Q: What does r2SCAN+SOC give for orthorhombic IrRh in #59?
A: The atomic volume is 14.0 A^3/atom.

Task: estimate the rev-vdW-DF2 result for orthorhombic Ni5AsTeSe in #63.
Answer: atomic volume 15.4 A^3/atom

Task: estimate the PBEsol result for Cu2InSn in Pmc21.
Answer: atomic volume 17.4 A^3/atom

Q: What does PBEsol give for monoclinic ordered Al0.25Sc0.5Ga0.25N in #10?
A: The atomic volume is 10.0 A^3/atom.

Q: What does r2SCAN give for orthorhombic Sc4CTeS in #74?
A: The atomic volume is 22.4 A^3/atom.

Task: estimate the PET-MAD-S 1.6+D3(BJ) (machine-learned potential) result for tetragonal ordered Ga0.2Al0.8As0.8Sb0.2 in #119.
Answer: atomic volume 23.8 A^3/atom

Task: estimate the EAM (force field) result for orthorhombic FeCo3Ni12 in #38.
Answer: atomic volume 11.0 A^3/atom

Task: estimate the r2SCAN result for orthorhombic MnGaIn in #38 (remark: doubtful).
Answer: atomic volume 19.7 A^3/atom

Q: What does rev-vdW-DF2 give for monoclinic ordered SnSSe0.5Te0.5 in #6?
A: The atomic volume is 26.1 A^3/atom.

Q: What does r2SCAN+D3(BJ) give for monoclinic Al2Ga4Te3S3 in #8?
A: The atomic volume is 25.5 A^3/atom.

Q: What does PBEsol give for orthorhombic Y3Pd3ZnCd2 in #38?
A: The atomic volume is 20.2 A^3/atom.

Task: estimate the rVV10 result for UNi5 in F-43m.
Answer: atomic volume 13.2 A^3/atom

Task: estimate the BEEF-vdW result for rock-salt InP in #225.
Answer: atomic volume 21.6 A^3/atom
In the lab, InP (F-43m) shows a volume of 25.41 Å³/atom (diffraction).

Task: estimate the PBEsol result for monoclinic ordered Zr0.5Ti0.5O2 in #4.
Answer: atomic volume 10.2 A^3/atom

Q: What does vdW-DF-cx give for Rb2NbCl4Br2 in I4/mmm?
A: The atomic volume is 28.0 A^3/atom.

Q: What does PBEsol give for orthorhombic NiAg7 in #69?
A: The atomic volume is 15.8 A^3/atom.